Calculated properties

Task: estimate the r2SCAN result for KNa2Au3SbP [R3m] (-1.6% biaxial strain in the (0001) plane).
Answer: cell volume per atom 24.5 Å^3/atom

Task: estimate the HSE06 result for NbRuCu4 [F-43m].
Answer: cell volume per atom 12.7 Å^3/atom

Task: estimate the PBEsol result for AuCoS2 [R-3m].
Answer: cell volume per atom 16.3 Å^3/atom

Task: estimate the PET-OMAD-S (machine-learned potential) result for ordered Mg0.2Cd0.8Se [I-4].
Answer: cell volume per atom 27.7 Å^3/atom

Q: What does GAM give for MnFe2Zn4 [R-3m]?
A: The cell volume per atom is 14.3 Å^3/atom.

Q: What does LDA give for NaTaOCl4 [C2] ((100)-plane biaxial strain: -2.4%)?
A: The cell volume per atom is 20.3 Å^3/atom.

Task: estimate the r2SCAN result for YGe3 [Cmcm] ((010)-plane biaxial strain: +2.4%).
Answer: cell volume per atom 21.4 Å^3/atom

Task: estimate the PET-MAD-S 1.6 (machine-learned potential) result for NaCuZnSnSe4 [I-4].
Answer: cell volume per atom 25.7 Å^3/atom

Experimentally, NaS (R-3m) has a volume of 26.23 Å³/atom (diffraction).
Task: estimate the PET-MAD-S 1.6 (machine-learned potential) result for NaS (disodium disulfide) [P-6m2].
Answer: cell volume per atom 22.3 Å^3/atom

Task: estimate the PBEsol result for B3 magnesium selenide.
Answer: cell volume per atom 26.2 Å^3/atom

Q: What does vdW-DF3-opt1 give for ordered Hg0.5Zn0.5Se [Pna21]?
A: The cell volume per atom is 25.7 Å^3/atom.

Experiment gives unstrained CdIn2O4 (Fd-3m) a volume of 13.75 Å³/atom (diffraction).
Task: estimate the PET-OMat-S (machine-learned potential) result for spinel CdIn2O4 [Fd-3m] (+2% biaxial strain in the (110) plane).
Answer: cell volume per atom 14.8 Å^3/atom

Experiment gives Ti3Cu (P4/mmm) a volume of 15.53 Å³/atom (diffraction).
Task: estimate the HSE06 result for Ti3Cu [P4/mmm].
Answer: cell volume per atom 15.8 Å^3/atom

Q: What does PET-OMAD-S (machine-learned potential) give for MoRh2Al3 [P4/mmm]?
A: The cell volume per atom is 13.7 Å^3/atom.

Q: What does PBEsol give for Rb2AgInF6 [Fm-3m]?
A: The cell volume per atom is 17.7 Å^3/atom.

Task: estimate the PET-OMAD-S (machine-learned potential) result for HfZrAg2 [P4mm].
Answer: cell volume per atom 19.1 Å^3/atom

Task: estimate the MS1 result for RhIn2 [P4/mmm].
Answer: cell volume per atom 21.0 Å^3/atom

Q: What does r²SCAN+SOC give for Ti4TaV3C4 [R3m]?
A: The cell volume per atom is 12.4 Å^3/atom.

Task: estimate the MACE-MPA-0 (machine-learned potential) result for Mg6ZrO8 [Fm-3m].
Answer: cell volume per atom 10.9 Å^3/atom

Q: What does PBEsol give for Ca3ZnO4 [Cmmm] (uniaxially strained by -2.4% along [001])?
A: The cell volume per atom is 12.5 Å^3/atom.

Q: What does GFN1-xTB (tight binding) give for InGa2AlP4 [Cm]?
A: The cell volume per atom is 22.9 Å^3/atom.

Task: estimate the PBEsol result for Cu3TaTe4 [P-43m].
Answer: cell volume per atom 25.1 Å^3/atom

Q: What does HSE06 give for Mg2AsH [R-3m]?
A: The cell volume per atom is 15.6 Å^3/atom.

As measured, Cu3PS4 (Pmn21) has a volume of 17.52 Å³/atom (diffraction).
Task: estimate the LDA result for enargite-type copper(I) tetrathiophosphate.
Answer: cell volume per atom 16.4 Å^3/atom

Task: estimate the r2SCAN result for Tl2PbBr2I2 [C2/m].
Answer: cell volume per atom 39.3 Å^3/atom

Task: estimate the r2SCAN result for VNb2Pt [P42/mmc].
Answer: cell volume per atom 16.3 Å^3/atom

In the lab, InMg (P4/mmm) shows a volume of 23.03 Å³/atom (diffraction).
Task: estimate the SevenNet-0 (machine-learned potential) result for L10 InMg.
Answer: cell volume per atom 23.7 Å^3/atom

Q: What does LAK give for AlB2N3 [I-4m2] (at p = 4.5 GPa)?
A: The cell volume per atom is 7.3 Å^3/atom.

Task: estimate the vdW-DF3-opt1 result for HfTiNS [R3m].
Answer: cell volume per atom 13.0 Å^3/atom

Task: estimate the OFR2 result for LiFeSn2O6 [R3] (remark: not the ground state).
Answer: cell volume per atom 11.1 Å^3/atom

Task: estimate the r2SCAN result for La2Rh [R-3m].
Answer: cell volume per atom 32.1 Å^3/atom

Task: estimate the HSE06 result for PbS2 (lead disulfide) [I4/mcm] (uniaxially strained by +1.2% along [100]).
Answer: cell volume per atom 23.8 Å^3/atom